Calculated properties

Task: estimate the PBE+D3(BJ) result for monoclinic SnZrSe4 [#12].
Answer: min. optical phonon freq. at Γ (imag. as negative) 30.40 cm⁻¹

Task: estimate the PBE result for the (010) surface plane of monoclinic ZnMg2O3 [#12] (4.5-Å-thick slab).
Answer: surface formation energy 1.9 J m⁻²

Task: estimate the PBE result for the (110) surface of rock-salt HfN [Fm-3m] (12.8 Å film).
Answer: surface formation energy 2.7 J m⁻²

Q: What does PBE give for the (11-20) surface of PdTe2 [P-3m1] (10.1 Å film)?
A: The electronic density of states near the Fermi level (within about 0.2 eV) is 0.491 states/eV per atom.

Task: estimate the PBEsol result for O substituting for N (site 1 of 6) in GaSc2Al3N6 [Amm2] (1 in 12).
Answer: a 4.266 Å, lattice parameter b 4.319 Å, c 12.54 Å, average nearest-neighbor distance at the 6-coordinate dopant site 2.196 Å and atomic volume change ΔΩ/Ω0 0.475 %

Task: estimate the PBE result for a carbon-on-nitrogen substitution (next to 3 Nb and 3 Zr) in hexagonal NbZr2HfN4 [#187] (1 out of 16).
Answer: electronic density of states near the Fermi level (within about 0.4 eV) 0.305 states/eV per atom

Task: estimate the PET-OMAD-S (machine-learned potential) result for monoclinic SnSi4Ge4C [#8].
Answer: isotropic shear modulus μ (Hill approximation) 45.16 GPa, Young's modulus (Voigt–Reuss–Hill average) 114.7 GPa, maximum phonon frequency at Γ (simulation cell) 725.0 cm⁻¹, E_mix (ref. SnSi4Ge5 and SnSi4C5, both Cm) 140.5 meV per atom, Poisson's ratio νH in the Hill approximation 0.270 and HV (empirical estimate) 6.819 GPa

Q: What does PBE give for monoclinic K2GeAs2 [#15]?
A: The a is 9.732 Å, the lattice parameter b is 13.51 Å and the c is 6.665 Å.

Task: estimate the r2SCAN+D3(BJ) result for the (11-20) surface of LiCuClBr [P3m1] (3.9 Å film) (remark: doubtful: it includes the strain energy of another functional's geometry).
Answer: surface formation energy 0.3 J m⁻²

Task: estimate the SevenNet-l3i5+D3(BJ) (machine-learned potential) result for zircon-type ScAsO4.
Answer: maximum phonon frequency at Γ (simulation cell) 880.0 cm⁻¹

Task: estimate the LDA result for the (11-20) surface plane of trigonal In3PAs2 [#156] (6.5-Å-thick slab) (remark: doubtful: it includes the strain energy of another functional's geometry).
Answer: surface formation energy 0.7 J m⁻²

Q: What does PET-OMat-S (machine-learned potential) give for the (0001) surface plane of D019 SnNi3 (4.2-Å-thick slab)?
A: The surface formation energy is 1.3 J m⁻².

Q: What does HSE06@PBE give for a neutral Ga-on-In antisite in InGaS2 [P-6m2] (32-atom cell) (remark: doubtful)?
A: The calculated largest gap near EF is 1.827 eV.

Q: What does PW91 give for a nitrogen-on-oxygen substitution (site 2 of 3) in orthorhombic TiSi3O8 [#71] (1 out of 24) (remark: doubtful: it includes the strain energy of another functional's geometry)?
A: The energy of substitution is 4.4 eV.

Q: What does r2SCAN+D3(BJ)-ATM give for a bismuth-on-hafnium substitution in rhombohedral Mg2GeHfO6 [#146] (1 out of 4) (remark: doubtful: it includes the strain energy of another functional's geometry)?
A: The energy of substitution is 8.5 eV.

Task: estimate the r2SCAN result for a thin film exposing the (001) face of Sn4Au (t ≈ 10 Å, outermost Sn atoms replaced with In).
Answer: work function φ 3.9 eV

Task: estimate the EAM (force field) result for the (110) surface of Fe2PtNi [Pmmm] (8.5 Å film).
Answer: surface formation energy 2.1 J m⁻²

Task: estimate the GFN1-xTB (tight binding) result for an arsenic-on-sulfur substitution (next to 1 Mo and 2 W) in orthorhombic VMo2WS8 [#25] (As doping level: 6.25%).
Answer: electronic density of states near the Fermi level (within about 0.4 eV) 0.605 states/eV per atom

Q: What does optB86b-vdW give for an arsenic-on-germanium substitution (next to 1 C) in monoclinic Ge3Si2C [#8] (1 out of 18) (remark: doubtful: it includes the strain energy of another functional's geometry)?
A: The energy of substitution is 0.5 eV.

Q: What does optB88-vdW give for trigonal MoSTe [#164] (remark: doubtful: the gap is so narrow that the bands may be crossed or inverted)?
A: The calculated direct gap Eg,dir is 1.341 eV.

Task: estimate the r2SCAN+rVV10 result for a 2D slab of rhombohedral GeSb2Te4 [#160] (1-layer).
Answer: formation energy from the elements -0.1 eV atom⁻¹

Q: What does PET-OMAD-S (machine-learned potential) give for monoclinic Al8TaNbTi2 [#8]?
A: The K0 is 118 GPa.

Task: estimate the PBEsol result for trigonal Sn3In3Au2Ni2 [#156].
Answer: a 4.266 Å and c 13.00 Å

Task: estimate the PBE result for monoclinic Sb3AsTa4O16 [#3] (remark: doubtful).
Answer: me* 1.70 m_e

Q: What does PBEsol give for a neutral nitrogen-site vacancy (site 1 of 5) in trigonal Hf5TaCN5 [#156] (36-atom simulation cell, with respect to the elemental phases) (remark: doubtful)?
A: The defect formation energy is 2.3 eV.

Task: estimate the PBEsol result for a neutral germanium antisite on the silicon site (site 7 of 13) in rhombohedral GeSi13 [#160] (silicon-rich, 42 atoms/cell) (remark: doubtful: it includes the strain energy of another functional's geometry).
Answer: defect formation energy -0.1 eV

Task: estimate the SCAN result for orthorhombic Si2GeC [#24].
Answer: E_mix (ref. Si3Ge and GeC3, both P-4m2) -67.62 meV per atom

Q: What does MACE-MPA-0 (machine-learned potential) give for a neutral oxygen-site vacancy (next to 1 Nb) in tetragonal NbTaK2O6 [#99] (30-atom simulation cell, with respect to the elemental phases)?
A: The defect formation energy is 4.9 eV.

Q: What does PBE give for trigonal AlSc5N6 [#157] (remark: doubtful)?
A: The one-third of the trace of the high-frequency dielectric tensor is 7.259 and the isotropically averaged refractive index n(λ → ∞) is 2.694.

Task: estimate the WC result for hexagonal GaN.
Answer: calculated bandgap 1.9 eV
In experiments on it, the band gap is 3.34 eV.

Task: estimate the PBE result for the (111) surface plane of cubic SrF2 [#225] (13.5-Å-thick slab).
Answer: surface formation energy 0.3 J m⁻²
Experiment gives it a surface energy of 0.42 J/m² (single crystal, (111) face, cleavage).

Q: What does PBEsol give for scheelite-type VYO4?
A: The calculated direct gap Eg,dir is 2.803 eV.
When VYO4 (I41/amd) is measured, the band gap is 3.5 eV.